Calculated properties

Crystal, Symmetry, System, Method, Remark, Result, experimental value
zinc germanium nitride, "R-3m, #166", -, PBE+rVV10L+U, -, hole effective mass mh* harmonically averaged over directions 0.681 m_0, -
Nowotny–Juza LiMgAs, -, -, PBEsol, without LO-TO splitting, highest phonon wavenumber at q = 0 (without LO–TO splitting) 321 1/cm, -
anatase (titanium dioxide), -, at a pressure of 5 GPa, PBEsol, -, a-axis lattice constant 3.760 Å; unit-cell parameter c 9.375 Å; density 4.003 g/cm3; mean NN distance 1.917 Å; shortest bond length from O to its first coordination sphere 1.917 Å; distance from O to its farthest first-shell neighbor 1.969 Å, "TiO2 (anatase, I41/amd) at ambient pressure: a = 3.782, c = 9.502 Å, density 3.89 g/cm³"
α-titanium, "P63/mmc, #194", -, WC, -, mean density of states in a window of roughly ±0.2 eV centred on EF 1.058 states/eV per atom; avg. Fermi velocity vF 2.781 10⁵ m/s, -
Ti3HfCN3, "P4mm, #99", -, PBE, doubtful: it includes the strain energy of another functional's geometry, ΔHf -1.53 eV per atom, -
rock-salt ZnO, Fm-3m, -, PBEsol, -, density 6.956 g/cm3; mean NN distance 2.134 Å; a-axis lattice constant 4.267 Å; minimum nearest-neighbour distance for Zn 2.134 Å, "density 6.91 g/cm³ (rock salt), a = 4.27 Å (rock salt, 298 K, high-pressure phase, extrapolated to zero pressure, high-pressure X-ray diffraction)"
Be2SeS, "P-4m2, #115", -, PBEsol, -, B0 87 GPa, -
ZrTaCu2, "P-6m2, #187", -, PBEsol, -, B0 138 GPa, -
O3-NaScO2, "R-3m, #166", at a pressure of 2 GPa, PET-OMat-S (machine-learned potential), doubtful, isotropic average of the lattice thermal conductivity tensor at room temperature 11.44 W/m-K; 300 K lattice thermal conductivity (LTC) transverse to the c axis 14.33 W/m-K; c-axis component of the lattice thermal conductivity tensor at room temperature 5.651 W/m-K; average κL at room temperature (isotopically pure) 11.44 W/m-K, -
zinc-blende CdTe, F-43m, +3% biaxial strain in the (001) plane, PBEsol, without LO-TO splitting, highest phonon wavenumber at q = 0 (without LO–TO splitting) 139 1/cm, unstrained CdTe (F-43m): highest zone-centre phonon 141 cm⁻¹ (Raman scattering)
silver, -, -, PBEsol, -, B0 120 GPa, "bulk modulus 103.6 GPa (fcc, 298 K)"
B2PN, Cm, -, PBEsol, -, density 3.209 g/cm3; mean NN distance 1.693 Å; a-axis lattice constant 10.64 Å; lattice constant b 2.877 Å; unit-cell parameter c 5.035 Å; lattice angle β of the conventional cell 116.6 degrees, -
Ru2RhNi, P3m1, -, MACE-MPA-0 (machine-learned potential), -, min. optical phonon freq. at Γ (imag. as negative) 110.5 1/cm, -
InPd, Pm-3m, -, PBEsol, -, room-temperature resistivity 12.5 μΩ cm, -
RuRh, "R-3m, #166", -, PBEsol, -, room-temperature resistivity 6.0 μΩ cm, -
cubic strontium chloride, -, at a pressure of 3 GPa, PET-OMat-S (machine-learned potential), -, atomic volume 27.0 Å³/atom, SrCl2 (Fm-3m) at ambient pressure: volume 28.23 Å³/atom (diffraction)